* hexagonal zirconium mononitride (ZrN) [P6₃/mmc]: LDA cell volume per atom 11.6 A^3/atom; vs expt.: ZrN (Fm-3m): volume = 11.99 Å³/atom (diffraction)
* SnGe [F-43m]: AM05 cell volume per atom 28.9 A^3/atom
* orthorhombic Cd1 Pb3 Sn2 Te6 [Cmmm]: GGA-PBEsol cell volume per atom 31.6 A^3/atom
* Ba2FeNbO6 [Pmm2]: PET-OMat-S (machine-learned potential) (remark: not the ground state) cell volume per atom 14.0 A^3/atom